According to r2SCAN+U, Ca3O12Ti4Y in Pm has a root-mean-square displacement of titanium atoms along a at 298 K of 0.061 Å, a square root of the b-axis mean-square displacement of Ti at 298 K of 0.057 Å, an rms vibrational amplitude of titanium in the c direction at 298 K of 0.062 Å, a root-mean-square displacement of oxygen atoms along a at 298 K of 0.076 Å, a square root of the b-axis mean-square displacement of O at 298 K of 0.077 Å and an rms vibrational amplitude of oxygen in the c direction at 298 K of 0.076 Å. According to r2SCAN with HSE06 band edges, Gd on Cd's site in CdGaAsS in R3m (in the growth that favours it most) (remark: further charges may be stable) has a defect formation energy E^f for a mid-gap Fermi level of 1.38 eV. At the r2SCAN+SOC level, CoNi4W in C2/m shows an anisotropy constant K of 1.44 MJ/m³, a magneto-crystalline anisotropy energy E_MCA of 0.61 meV per magnetic atom, an anisotropy field of 6.7 T, a magnetic hardness parameter of 2.51 and a theoretical limit of the magnetic energy product (BH)_max of 57 kJ/m³. At the DFT (r2SCAN) level, AuPd8 in I4/mmm shows an electric field gradient (EFG) V_zz at gold nuclei of 0.29 ×10²¹ V/m², a η_Q(Au) of 0.00, a magnitude of C_Q(Au) of 3.88 MHz and a max. NQR freq. (Au) of 1.94 MHz. According to r2SCAN+SOC, Fe8Ni in I4/mmm has an anisotropy constant K of 0.16 MJ/m³, a magneto-crystalline anisotropy energy E_MCA of 0.012 meV per magnetic atom, an anisotropy field of 0.16 T, a magnetic hardness parameter of 0.18 and a theoretical limit of the magnetic energy product (BH)_max of 299 kJ/m³. At the r2SCAN+U shifted to the HSE06 gap level, Ba4Fe3O10 in Cmce shows a n(0) of 2.95, a clamped-ion dielectric permittivity ε(∞) of 8.80, a real refractive index (589 nm) of 2.25, a Δn (long-wavelength limit) of 0.585, a 589 nm birefringence of 1.898 and a direct absorption edge (α = 1 μm⁻¹) of 1.02 eV. At the DFT (r2SCAN) level, an a-Ti0.9Er0.1O1.95/Si gate stack (remark: a learned potential made the glass; this method failed its lab check) shows a volumetric mass density of the gate dielectric of 3.850 g/cm^3 and an electronic dielectric constant of the gate insulator of 4.435. According to DFT (r2SCAN), Sr2CaZn in Imm2 has a magnitude of C_Q(Zn) of 3.95 MHz and a max. NQR freq. (Zn) of 1.16 MHz. According to HSE06+SOC, holes in Bi2Ca2SSr2 in I4/mmm has an absolute Seebeck coefficient S(T = 600 K) at doping level N = 1e+18 cm⁻³ of 465 μV/K, an absolute Seebeck coefficient S(T = 600 K) at doping level N = 1e+19 cm⁻³ of 278 μV/K and an absolute Seebeck coefficient S(T = 600 K) at doping level N = 1e+20 cm⁻³ of 132 μV/K. According to DFT (r2SCAN), MgPt2Si in Cmcm has an electric field gradient (EFG) V_zz at platinum nuclei of 18.5 ×10²¹ V/m² and a η_Q(Pt) of 0.50. At the HSE06+SOC level, electrons in O5Sc2Se in P21/c shows an absolute Seebeck coefficient S(T = 300 K) at doping level N = 1e+21 cm⁻³ of -56 μV/K. According to DFT (r2SCAN), AuSiSrZn2 in Imm2 has an electric field gradient (EFG) V_zz at gold nuclei of 14.3 ×10²¹ V/m² and a η_Q(Au) of 0.96. According to DFT (r2SCAN), WRhPdPt in P4mm has an electric field gradient (EFG) V_zz at platinum nuclei of 3.33 ×10²¹ V/m² and a η_Q(Pt) of 0.00. According to r2SCAN with HSE06 band edges, Ge on Mg's site in La2MgGeO6 in R-3 (in the growth that favours it most) has a defect formation energy E^f for a mid-gap Fermi level of 0.42 eV. According to DFT (r2SCAN), H4KLiN2O6S2 in P21 has a root-mean-square displacement of nitrogen atoms along a at 298 K of 0.142 Å, a square root of the b-axis mean-square displacement of N at 298 K of 0.152 Å, an rms vibrational amplitude of nitrogen in the c direction at 298 K of 0.145 Å, a root-mean-square displacement of hydrogen atoms along a at 298 K of 0.193 Å, a square root of the b-axis mean-square displacement of H at 298 K of 0.209 Å and an rms vibrational amplitude of hydrogen in the c direction at 298 K of 0.200 Å. At the G0W0 from r2SCAN level, barium copper sulfur fluoride (BaCuSF) in P4/nmm (on the r2SCAN structure) shows a calculated band gap E_g of 3.1 eV. In experiments on BaCuSF (P4/nmm), the optical gap is 3.2 eV (at about 300 K). According to r2SCAN+SOC, electrons in double perovskite Ba2MgO6U (remark: The undoped crystal's own electrons and holes change the coefficient by 10 μV/K or more up to 10¹⁸ per cm³ at 900 K, and the second set's often at heavier doping and lower temperature too. Those values hang on the gap, and on giving electrons and holes the same relaxation time. r2SCAN usually makes a gap too narrow. HSE06 gives these bands a gap of 3.63 eV; The electrons are so heavy that they may hop rather than move in bands, which the calculation assumes) has an absolute Seebeck coefficient S(T = 900 K) at doping level N = 1e+18 cm⁻³ of -541 μV/K and an absolute Seebeck coefficient S(T = 900 K) at doping level N = 1e+21 cm⁻³ of -218 μV/K. According to r2SCAN+SOC, FeLaP2Ru in I-4m2 has a Fe orbital moment for magnetization along the b axis of 0.038 μ_B and a Fe orbital magnetic moment (spin quantization axis along [1 0 0.07]) of 0.038 μ_B. According to HSE06+SOC, Si0.15625Ge0.71875Sn0.125/Ge on Ge(001) has an electron barrier from Si0.15625Ge0.71875Sn0.125 into Ge of -0.047 eV, a hole barrier from Si0.15625Ge0.71875Sn0.125 into Ge of 0.069 eV and a calculated energy gap of Si0.15625Ge0.71875Sn0.125 of 0.694 eV. At the r2SCAN+SOC level, AlMgO4V in Imma shows an anisotropy constant K of 0.075 MJ/m³ and a magneto-crystalline anisotropy energy E_MCA of 0.032 meV per magnetic atom. According to DFT (r2SCAN), the 197Au Mössbauer spectrum of AuNb2 in P4/nmm has a quadrupole splitting ΔE_Q of Au of -1.14 mm/s, an electric field gradient (EFG) V_zz at gold nuclei of -10.8 ×10²¹ V/m² and a η_Q(Au) of 0.00. According to DFT (r2SCAN), B2Ir2RhY in Cmmm has a real part of the dielectric constant at a wavelength of 633 nm of 1.0. At the DFT (r2SCAN) level, Au2BiTb5 in I4/mcm shows an electric field gradient (EFG) V_zz at gold nuclei of -16.0 ×10²¹ V/m², a η_Q(Au) of 0.70, a magnitude of C_Q(Au) of 212 MHz and a max. NQR freq. (Au) of 114 MHz. According to r2SCAN+rVV10, Cu2O(110) covered by BaF2(110) has an interface dipole of -1.76 eV. At the DFT (r2SCAN) level, GaIrO6Y in P-31c shows an electric field gradient (EFG) V_zz at iridium nuclei of 3.41 ×10²¹ V/m², a η_Q(Ir) of 0.36, a magnitude of C_Q(Ir) of 67.4 MHz and a max. NQR freq. (Ir) of 34.4 MHz. At the r2SCAN+SOC level, Pd14PtV in P4/mmm shows an anisotropy constant K of 0.74 MJ/m³ and a magneto-crystalline anisotropy energy E_MCA of 1.1 meV per magnetic atom. According to r2SCAN+rVV10, C14H10Au2CuN6 in P21/c has an electric field gradient (EFG) V_zz at gold nuclei of -93.3 ×10²¹ V/m² and a η_Q(Au) of 0.05. At the r2SCAN+SOC level, CoMn2S8Ti2 in C2/m shows an anisotropy constant K of 0.0082 MJ/m³, a magneto-crystalline anisotropy energy E_MCA of 0.0039 meV per magnetic atom, an anisotropy field of 0.045 T, a magnetic hardness parameter of 0.22 and a theoretical limit of the magnetic energy product (BH)_max of 15 kJ/m³. According to DFT (r2SCAN), La2AuAl in P21/m has an electric field gradient (EFG) V_zz at gold nuclei of 31.9 ×10²¹ V/m², a η_Q(Au) of 0.77, a magnitude of C_Q(Au) of 423 MHz and a max. NQR freq. (Au) of 231 MHz. At the r2SCAN+U level, GeMnO6Ti2 in R3 shows an rms vibrational amplitude of manganese in the c direction at 298 K of 0.102 Å, a Mn RMS displacement ⊥ c at 298 K of 0.102 Å, an rms vibrational amplitude of titanium in the c direction at 298 K of 0.093 Å, a Ti RMS displacement ⊥ c at 298 K of 0.073 Å, an rms vibrational amplitude of germanium in the c direction at 298 K of 0.083 Å and a Ge RMS displacement ⊥ c at 298 K of 0.084 Å. At the DFT (r2SCAN) level, Al2CoNiPt2Ti2 in P-4m2 shows a magnitude of C_Q(Co) of 4.60 MHz and a max. NQR freq. (Co) of 0.982 MHz. At the r2SCAN+rVV10 level, In2S2Se2Zn in C2 shows a root-mean-square displacement of selenium atoms along a at 298 K of 0.109 Å, a square root of the b-axis mean-square displacement of Se at 298 K of 0.113 Å, an rms vibrational amplitude of selenium in the c direction at 298 K of 0.111 Å, a root-mean-square displacement of sulfur atoms along a at 298 K of 0.105 Å, a square root of the b-axis mean-square displacement of S at 298 K of 0.111 Å and an rms vibrational amplitude of sulfur in the c direction at 298 K of 0.111 Å.